Calculated properties

tetragonal Be$_{2}$AuGaSe$_{4}$ (I$\bar{4}$2m) | v2-sregTM | hole effective mass (harmonic mean over directions) 0.341 m₀
rhombohedral Ba$_{2}$Al$_{3}$Ag (R$\bar{3}$m) | HSE03+SOC | theoretical band gap 0.00 eV
hexagonal Ta$_{2}$SiC (P6$_{3}$/mmc) | GGA-PBEsol | ΔE$_{f}$ -0.61 eV per atom
orthorhombic BeHgCdO$_{3}$ (Imm2) | r²SCAN | ΔE$_{f}$ -1.27 eV per atom
rhombohedral ZnAlAsTe (R3m) | GGA-PBEsol (remark: doubtful) | static relative permittivity 11.9
CsZn4BiAs2 (P4/mmm) | optB88-vdW | electronic DOS in a window of about ±0.2 eV centered on the Fermi energy 0.135 states/eV per atom
BaCO3 (Imm2) | HSE | mean atomic volume 16.2 A^3/atom [observed: BaCO3 (Pnma): volume 15.23 Å³/atom (diffraction)]
Sc2LaNi (P4mm) | HSE (remark: doubtful: it includes the strain energy of another functional's geometry) | ΔE$_{f}$ -0.10 eV per atom
tetragonal PdAuCu (I4mm) | r²SCAN | volumetric mass density 13.90 g/cm3 | mean distance to the closest neighbouring atom 2.608 Å | unit-cell parameter a 2.894 Å | lattice constant c 10.47 Å | Cu-site bond length averaged over the 12 nearest neighbours 2.711 Å
monoclinic Ba$_{3}$Pt$_{3}$AlZn$_{2}$In$_{3}$ (Cm) | HSE (remark: doubtful) | mixing energy relative to BaPtZnIn and BaPtAlIn in the R3m structure -9.078 meV atom⁻¹
cubic Ti$_{3}$Ru (Fm$\bar{3}$m) | MACE-MPA-0 (machine-learned potential) | mean atomic volume 15.6 A^3/atom
rhombohedral SrIn$_{2}$SnO$_{6}$ (R3), constrained to the CaIn$_{2}$SnO$_{6}$ lattice | r2SCAN+D3(BJ) | relative permittivity ε$_{r}$ (electronic contribution, averaged over directions) 4.007 | n$_{∞}$ (orientational average) 2.002 | Δn (n$_{e}$ − n$_{o}$) -0.044
RbKAuSb (P21/m) | HSE | theoretical band gap 1.46 eV
SrCa2Au3 (P4/mmm) | MS-B86bl | theoretical band gap 0.00 eV
monoclinic K$_{2}$WO$_{2}$F$_{4}$ (C2/m) | r²SCAN | unit-cell parameter a 10.25 Å | unit-cell edge length b 5.673 Å | lattice constant c 4.676 Å | volumetric mass density 4.522 g/cm3 | mean distance to the closest neighbouring atom 2.083 Å | β angle of the conventional unit cell 91.25 deg
monoclinic Ca$_{5}$MgSSe$_{5}$ (Cm) | GW (G0W0 from HSE06) | theoretical band gap 4.06 eV